Calculated properties

Experiment gives CuInS2 (I-42d) a band gap of 1.5 eV (chalcopyrite) and a density of 4.75 g/cm³ (chalcopyrite). We ran r2SCANh on chalcopyrite CuInS2 [I-42d] and found that its theoretical direct gap E$_{g}$^dir is 1.09 eV, its ρ$_{calc}$ is 4.75 g/cm³ and its energy above the lowest-energy combination of other phases is -68 meV per atom.
In the lab, CrNiAs (P-62m) shows a volume of 13.09 Å³/atom (diffraction). We ran PBE on CrNiAs [P4/nmm] and found that its mean atomic volume is 13.4 Å3/atom.
We ran r2SCAN on BeIr$_{4}$Gd [Cmmm, orthorhombic] and found that its bulk modulus B is 222 GPa.
When LaTeI [Pmmn] is calculated with HSE06, the theoretical direct gap E$_{g}$^dir is 2.61 eV.
We ran r2SCAN on B5SeS4 [P-1] and found that its ΔE$_{f}$ is -0.42 eV per atom.
We ran r2SCAN+rVV10 on MnRbSbSe$_{3}$ [Cmc2$_{1}$, orthorhombic] and found that its ΔE$_{f}$ is -0.82 eV per atom.
When PbBaF$_{6}$ [R$\bar{3}$, rhombohedral] is calculated with HSE06, the theoretical VBM–CBM gap is 5.34 eV.
When W3ReSi8 [P4/mmm] is calculated with r2SCAN, the net spin moment is 0.00 μB/atom.
When AlMgSc$_{2}$C$_{4}$ [Immm, orthorhombic] is calculated with r2SCAN, the ΔE$_{f}$ is -0.22 eV per atom.
When Be$_{2}$PtCo [I4/mmm, tetragonal] is calculated with r2SCAN, the net spin moment is 0.00 μB/atom.
We ran r2SCAN on VTeSe [P2$_{1}$/m, monoclinic] (remark: the magnetic order is undecided) and found that its maximum on-site magnetic moment is 1.47 μ_B, its saturation magnetization is 0.00 T, its absolute spin polarisation at the Fermi level is 0.0 % and its E(lowest non-FM order) − E(FM) is -2 meV per magnetic atom.
When HgCaO$_{2}$ [R$\bar{3}$m, rhombohedral] is calculated with an optimally tuned hybrid (PBE-based, with a spin-orbit correction), the theoretical lowest direct band gap minus fundamental band gap from the optimally tuned hybrid is 0.45 eV.
When CrSiO3 [Pmma] is calculated with r2SCAN+U, the mean atomic volume is 12.4 Å3/atom.
When MnPO$_{4}$F [P$\bar{1}$, triclinic] is calculated with r2SCAN+U, the ΔE$_{f}$ is -2.24 eV per atom.
When Li2RhCd [F-43m] is calculated with r2SCAN, the mean atomic volume is 15.3 Å3/atom.
We ran r2SCAN+U on TcCo$_{4}$BaO$_{7}$ [F$\bar{4}$3m, cubic] and found that its net spin moment is 0.00 μB/atom.